First-principles data

When CdFe₂TiO₆ (R3, #146) is calculated with PBE+U, the unit-cell parameter a is 5.248 angstrom and the lattice parameter c is 14.13 angstrom.
When ordered Cd₀.₅Zn₀.₅Se (Pmc2₁, #26) (on the lattice of CdZnS2) is calculated with PET-MAD-S 1.6 (machine-learned potential) (remark: without LO-TO splitting), the highest phonon wavenumber at q = 0 (without LO–TO splitting) is 274 cm-1.
When TaSSe (P2/m, #10) is calculated with MACE-MPA-0 (machine-learned potential) (remark: doubtful: it includes the strain energy of another functional's geometry), the relative energy vs. R3m ordering is 4.788 meV/atom.
When Ni₃Fe₃Sn₂ (P6̄m2, #187) is calculated with GGA-PBE (remark: doubtful: it includes the strain energy of another functional's geometry), the formation energy from the elements is -0.01 eV/atom.
When L10 MnNi is calculated with DFT-LDA (remark: doubtful: it includes the strain energy of another functional's geometry), the formation energy from the elements is 0.22 eV/atom.
We ran PBE+D3(BJ) on ordered In₀.₅Ga₀.₅S (P6̄m2, #187) (remark: doubtful) and found that its average high-frequency dielectric constant is 6.978 and its polarization-averaged long-wavelength refractive index is 2.642.
When ordered In₀.₅Ga₀.₅Sb (P3m1, #156) (-1.5% uniaxial strain along [0001]) is calculated with HSE06 hybrid DFT (remark: doubtful: the k-points may have missed a band edge, or a crossing of bands), the calculated E_g^dir is 0.188 eV. As measured, unstrained In0.5Ga0.5Sb (alloy, F-43m) has a band gap of 0.43 eV.
We ran WC on FeCoNiPt (P4/mmm) and found that its magnetization M is 1.38 Bohr magnetons per atom. Experimentally, Fe0.25Co0.25Ni0.25Pt0.25 (alloy, Fm-3m) has a saturation moment per atom of 1.464 μB (magnetization isotherm at 50 K).
We ran SevenNet-l3i5 (machine-learned potential) on WSiC2 (P3m1) and found that its atomic volume is 11.7 Å³ per atom.
When Zr₂Co₁₂AlSn₁₁ (P6̄m2, #187) is calculated with GGA-PBE, the unit-cell parameter a is 5.306 angstrom and the lattice parameter c is 17.03 angstrom.
We ran GGA-PBEsol on NbVN₂ (P6̄, #174) (+1.5% biaxial strain in the (0001) plane) and found that its atomic volume is 9.8 Å³ per atom.
When MoReS₃Se (P3m1, #156) (+1.5% biaxial strain in the (0001) plane) is calculated with PBE+D3(BJ), the atomic volume is 17.8 Å³ per atom.
When a 2D form of SnSSe is calculated with GGA-PBE, the unit-cell parameter a is 3.785 angstrom, the average nearest-neighbor distance is 2.657 angstrom, the vertical distance between the top and bottom atoms is 3.074 angstrom, the shortest Sn–neighbor distance in the first coordination shell is 2.627 angstrom and the maximum first-shell bond length around tin is 2.718 angstrom.
When LiIn (Pm3̄m, #221) is calculated with GGA-PBE, the atomic volume is 19.6 Å³ per atom. In the lab, LiIn (Fd-3m) shows a volume of 19.53 Å³/atom (diffraction).
When ordered GeS₀.₃₇₅Se₀.₃₇₅Te₀.₂₅ (Pm, #6) is calculated with SevenNet-0 (machine-learned potential) (remark: doubtful: it includes the strain energy of another functional's geometry), the formation energy from the elements is -0.20 eV/atom.
When ZrMo₃C₂N₂ (P3̄m1, #164) (+2% biaxial strain in the (11-20) plane) is calculated with PET-OMAD-S (machine-learned potential), the strain energy is 15.34 meV/atom and the half-trace of the in-plane stress tensor (compression negative) is 11.00 GPa.
We ran GGA-PBE on ordered Mg₀.₅Cd₀.₅S (P3m1, #156) (on the lattice of MgCdSe2) (remark: without LO-TO splitting) and found that its highest phonon wavenumber at q = 0 (without LO–TO splitting) is 243 cm-1.
When B2 MgAg is calculated with PBEsol+D3(BJ), the D(E) averaged from about 0.2 eV below to about 0.2 eV above E_F is 0.264 states/eV per atom and the average v_F is 13.39 10⁵ m/s.
When ScGa₂AlO₆ (R3, #146) is calculated with GGA-PBE, the atomic volume is 10.2 Å³ per atom.
When hafnium germanate (C2/m, #12) is calculated with r2SCAN meta-GGA, the electron effective mass m* is 0.48 m0.
When Zn₇S₄Se₃ (R3m, #160) is calculated with GGA-PBEsol, the electron effective mass m* is 0.13 m0.
We ran HSE06@PBE on ordered Cd₀.₅Zn₀.₅Cl₂ (I4̄, #82) (-1% biaxial strain in the (100) plane) and found that its calculated band gap is 5.00 eV.
We ran DFT-LDA on a 2D form of ordered InTa₀.₅Nb₀.₅P₂Cl₂ (remark: doubtful) and found that its E_vac − E_CBM is 5.99 eV.
When 1T'-TaTe2 (C2/m) is calculated with r2SCAN meta-GGA (remark: doubtful: it includes the strain energy of another functional's geometry), the formation energy from the elements is -0.41 eV/atom.
When Ta (Im-3m) is calculated with optB86b-vdW, the bulk modulus is 206 GPa. When it is measured, the bulk modulus is 191 GPa (bcc).
When Sn3GeSi2N8 (Pm) (+1.5% biaxial strain in the (100) plane) is calculated with revPBE+D3(BJ), the calculated E_g^dir is 1.165 eV.
When BaSr₂Ti₃O₉ (P3̄m1, #164) is calculated with MACE-MPA-0+D3(BJ) (machine-learned potential), the formation energy from the elements is -3.36 eV/atom.
We ran GGA-PBEsol on TiW₂NbC₄ (Pmm2, #25) and found that its formation energy from the elements is -0.19 eV/atom.
We ran SCAN on ZrGeSiO₆ (P2, #3) and found that its electron effective mass m* is 0.69 m0.
We ran DFT-LDA on a 2D form of Ga₃P₂N and found that its hole effective mass (harmonic mean over directions) is 0.613 m0.
We ran GGA-PBEsol on Sn3GeO8 (C2/m) (+3% biaxial strain in the (001) plane, other dimensions held) (remark: doubtful: the gap is so narrow that the bands may be inverted) and found that its electron effective mass m* is 0.13 m0.
We ran SevenNet-0 (machine-learned potential) on zinc blende gallium arsenide (+1.5% biaxial strain in the (001) plane) and found that its strain energy is 2.729 meV/atom and its half-trace of the in-plane stress tensor (compression negative) is 1.216 GPa.